First-principles data

Compound & Symmetry & experiment & Theory & Volume per atom [Å3/atom] \\
\hline
pyrite-type ruthenium(IV) sulfide & No. 205 & volume 14.72 Å³/atom (diffraction) & MACE-MPA-0 (machine-learned potential) & 15.3 \\